Calculated properties

(010)-oriented Pt$_2$ZrY surface (space group Amm2), 3.5-Å-thick slab by MACE-MPA-0 (machine-learned potential) => surface energy σ 1.20 J m-2
(10-10)-oriented Al$_3$Ga$_3$As$_2$PSb$_3$ surface (space group P31m), 12.5-Å-thick slab by HSE06@PBE => theoretical band gap 1.14 eV
(100)-oriented W$_3$Ti surface (space group C2/m), 4.5-Å-thick slab by DFT-PBEsol => electronic DOS in a window of about ±0.2 eV centered on the Fermi energy 1.420 states/eV per atom
BeF2 (space group P6222), Cu substituting for Be, 1 in 9 by DFT-r2SCAN => total magnetization of the cell 1 μ_B, largest atomic spin magnetic moment 0.777 μ_B
WTaS$_4$ (space group P-6m2), Sb-for-W substitution, substituted fraction x = 1/4 by r2SCAN+rVV10 => electronic DOS in a window of about ±0.4 eV centered on the Fermi energy 0.421 states/eV per atom
wurtzite CdTe (space group P63mc), (10-10) surface, 15.7 Å film by HSE06@PBE => E$_{vac}$ − E$_{VBM}$ 5.59 eV [experiment: CdTe (F-43m): ionisation energy 5.8 eV]
Sb$_2$SeSI$_2$ (space group Pmc2$_1$) by PBE+D3 => electron effective mass 0.32 m_0
beta-HgS (space group F-43m) by Stillinger-Weber (force field) => atomic volume 25.1 Å³ per atom [experiment: volume 25.05 Å³/atom (diffraction)]